Q: What does PBE0 give for tetragonal Na₃MoO₄Cl (P4/nmm)?
A: The ΔHf is -2.1 eV atom⁻¹.

Measurements on FeSiO3 (Pbca) find a formation enthalpy of -2388.2 kJ/mol for Fe2Si2O6 (ferrosilite, 298 K).
Q: What does PBE0 give for FeSiO3 (Pbca)?
A: The ΔHf is -2.4 eV atom⁻¹.

Task: estimate the PBE+D3 result for lacunar spinel GaV4Se8 (F-43m).
Answer: ΔHf -0.7 eV atom⁻¹

Q: What does PBE give for rhombohedral Na₃Sn₂ClF₆ (R3̄c)?
A: The ΔHf is -2.4 eV atom⁻¹.

Experimentally, NbN (phase not stated) has a formation enthalpy of -59 kcal/mol (298 K).
Q: What does r2SCANh give for delta-NbN?
A: The ΔHf is -1.1 eV atom⁻¹.

When MgBr2 (P-3m1) is measured, the formation enthalpy is -524.3 kJ/mol, or -1.811 eV/atom (hexagonal, 298 K).
Q: What does rVV10 give for trigonal MgBr₂ (P3̄m1)?
A: The ΔHf is -1.5 eV atom⁻¹.

Task: estimate the PBE result for YCo3B2 (P6/mmm).
Answer: ΔHf -0.5 eV atom⁻¹

Task: estimate the r²SCAN result for B3 BeTe.
Answer: ΔHf -0.5 eV atom⁻¹

Q: What does r²SCAN give for monoclinic Mg₇Si₄O₁₄(OH)₂ (C2)?
A: The ΔHf is -2.9 eV atom⁻¹.

Q: What does revTPSS give for orthorhombic LaAl (Cmcm)?
A: The ΔHf is -0.4 eV atom⁻¹.

As measured, ScF3 (Pm-3m) has a formation enthalpy of -1629.2 kJ/mol (298 K).
Task: estimate the rVV10 result for cubic ScF₃ (Pm3̄m).
Answer: ΔHf -4.1 eV atom⁻¹

Measurements on Ca2Fe2O5 (Pnma) find a formation enthalpy of -511.3 kcal/mol, or -2.4636 eV/atom (298 K).
Task: estimate the PBE+D3 result for Ca2Fe2O5 (Pnma).
Answer: ΔHf -2.1 eV atom⁻¹

Experimentally, PdGa (P213) has a formation enthalpy of -143 kJ/mol (give or take 0.024, by high-temperature direct synthesis calorimetry).
Q: What does r²SCAN give for cubic PdGa (P2₁3)?
A: The ΔHf is -0.7 eV atom⁻¹.

Experimentally, FeSi2 (Cmce) has a formation enthalpy of -0.269 eV/atom (298 K).
Q: What does revTPSS give for FeSi2 (Cmce)?
A: The ΔHf is -0.5 eV atom⁻¹.

When PbF2 (Fm-3m) is measured, the formation enthalpy is -675.99 kJ/mol (β, 298.15 K).
Q: What does r2SCAN+rVV10, corrected for spin-orbit coupling give for cubic PbF₂ (Fm3̄m)?
A: The ΔHf is -2.5 eV atom⁻¹.

As measured, Ag8SnSe6 (Pmn21) has a formation enthalpy of -320.4 kJ/mol, or -0.2214 eV/atom (298 K, EMF).
Q: What does AM05 give for low-temperature argyrodite Ag₈SnSe₆ (remark: it relaxed far from the starting structure)?
A: The ΔHf is -0.1 eV atom⁻¹.

As measured, TiMn2 (P63/mmc) has a formation enthalpy of -86.75 kJ/mol (298 K, drop calorimetry).
Task: estimate the SCAN result for hexagonal TiMn₂ (P6₃/mmc).
Answer: ΔHf -0.1 eV atom⁻¹

Q: What does HSE06 give for tetragonal YCrO₄ (I4₁/amd)?
A: The ΔHf is -2.6 eV atom⁻¹.

In the lab, Ta2C (P-3m1) shows a formation enthalpy of -47.2 kcal/mol (298 K).
Task: estimate the vdW-DF3-opt2 result for α-Ta₂C.
Answer: ΔHf -0.6 eV atom⁻¹

Task: estimate the r2SCAN+rVV10 result for orthorhombic La₂ZrS₅ (Pnma).
Answer: ΔHf -2.3 eV atom⁻¹

Task: estimate the r2SCAN+D3 result for monoclinic BaGa₂Si₂O₈ (C2/c).
Answer: ΔHf -2.8 eV atom⁻¹

In experiments on LuH2 (Fm-3m), the formation enthalpy is -0.716 eV/atom (from dissociation pressures).
Q: What does rVV10 give for fluorite-type LuH2 (Fm-3m)?
A: The ΔHf is -0.7 eV atom⁻¹.

Task: estimate the HSEsol result for HfRh3 (Pm-3m).
Answer: ΔHf -0.9 eV atom⁻¹

Task: estimate the r2SCAN, corrected for spin-orbit coupling result for cubic Ba₂YTaO₆ (Fm3̄m).
Answer: ΔHf -3.5 eV atom⁻¹